Computed values

DFT-r2SCAN gives Mg5Ag3 in Cmmm a volume of 19 A^3/atom. DFT-PBEsol gives Y2Pt4ZnGa3 in P-4m2 (-3.6% uniaxial strain along [110]) a volume of 18 A^3/atom. DFT (LDA) gives AtBr2F in Cmc21, No. 36 a volume of 27 A^3/atom. DFT-r2SCAN predicts that Ru4Ir3 in Imm2, No. 44 has a volume of 14 A^3/atom. PET-OMAD-S (machine-learned potential) gives CuSbN2 in I-42d a volume of 13 A^3/atom. DFT-PBEsol predicts that PdPtCo2Si2 in P-4m2, No. 115 has a volume of 13 A^3/atom. DFT-r2SCAN gives Ti2BN in Cmcm, No. 63 (+1.5% strain applied along the [010] axis) a volume of 10 A^3/atom. HSE06+D3 gives C16H2Br2F10N4 in P-1, No. 2 (at a pressure of 6 GPa) a volume of 10 A^3/atom. As measured, C16H2Br2F10N4 (P-1) at ambient pressure has a volume of 12.45 Å³/atom (100 K, diffraction). DFT-PBEsol predicts that Ta2Sr3O8 in R-3m, No. 166 (-2% strain applied along the [1-100] axis) has a volume of 15 A^3/atom. DFT (LDA) gives L12 trinickel aluminide a volume of 11 A^3/atom. DFT-PBEsol gives K2ZnCl4 in C2/m a volume of 25 A^3/atom. Experimentally, K2ZnCl4 (Pna21) has a volume of 28.69 Å³/atom (diffraction). DFT-r2SCAN predicts that Gd2BiO2 in I4/mmm has a volume of 21 A^3/atom. DFT-r2SCAN gives V2WO8 in P1 (Cm order with 20% unlike pairs) a volume of 13 A^3/atom. r²SCAN+D3(BJ)-ATM predicts that layered perovskite calcium pyroniobate in P21, No. 4 has a volume of 13 A^3/atom. Experimentally, it has a volume of 12.75 Å³/atom (diffraction). DFT-PBEsol gives ilmenite-type zinc metatitanate in R-3, No. 148 (under biaxial strain of +2% in the (0001) plane) a volume of 10 A^3/atom. DFT-r2SCAN gives KCO2H in Cmcm, No. 63 (under biaxial strain of +2% in the (100) plane) a volume of 14 A^3/atom. DFT-r2SCAN gives Ni3Ag7 in C2/m, No. 12 a volume of 15 A^3/atom. CHGNet 0.3.0 (machine-learned potential) predicts that IrRu2Ti3 in I4/mmm, No. 139 (under biaxial strain of -1.2% in the (001) plane) has a volume of 15 A^3/atom. r²SCAN+D4 predicts that BaCs2F4 in I4/mmm, No. 139 has a volume of 27 A^3/atom. MACE-MPA-0 (machine-learned potential) gives RhSr2CdO5 in Immm, No. 71 (under biaxial strain of -2.25% in the (001) plane) a volume of 14 A^3/atom. DFT-PBEsol gives Au3Cr in Pm-3m, No. 221 (under biaxial strain of +1% in the (001) plane) a volume of 17 A^3/atom. PET-OMAD-S (machine-learned potential) predicts that BaLuCuTe3 in Cmcm has a volume of 29 A^3/atom. MEAM (force field) predicts that Fe2Mn in Fmmm, No. 69 has a volume of 12 A^3/atom. DFT-r2SCAN gives CdAu2SiSeTe3 in P1, No. 1 a volume of 31 A^3/atom. rVV10 predicts that CClN in Imm2, No. 44 has a volume of 21 A^3/atom. Measurements on CClN (Pmmn) find a volume of 21.63 Å³/atom (diffraction). DFT-PBEsol gives TaCa2N3 in C2/m, No. 12 a volume of 13 A^3/atom. r²SCAN+rVV10 predicts that MnTe2 (manganese ditelluride) in R-3m, No. 166 (under biaxial strain of -0.8% in the (0001) plane) has a volume of 27 A^3/atom. Experimentally, unstrained MnTe2 (Pa-3) has a volume of 27.89 Å³/atom (diffraction). r²SCAN+D3(BJ) predicts that C6H3Cl3 in C2/c, No. 15 (under biaxial strain of -2.4% in the (001) plane) has a volume of 14 A^3/atom. SevenNet-0+D3(BJ) (machine-learned potential) predicts that LiH4PCO3 in P21/c (+2.4% uniaxial strain along [010]) has a volume of 10 A^3/atom. Measurements on unstrained LiH4PCO3 (P21/c) find a volume of 9.95 Å³/atom (85 K, diffraction). MACE-MPA-0 (machine-learned potential) gives GaSiO3 in P-31m, No. 162 a volume of 12 A^3/atom. AM05 gives Hg5Se4Te in R3m, No. 160 (under biaxial strain of +1.5% in the (0001) plane) a volume of 32 A^3/atom. DFT-PBEsol predicts that Sc2FeVO6 in R3 (-1.6% biaxial strain in the (0001) plane) (remark: doubtful) has a volume of 10 A^3/atom.